Experiment gives unstrained HfO2 (P21/c) a volume of 11.53 Å³/atom (diffraction).
Task: estimate the RPBE result for HfO₂ (Pca2₁, No. 29) ((001) biaxial strain, ε = -1.2%).
Answer: atomic volume 11.3 Å^3/atom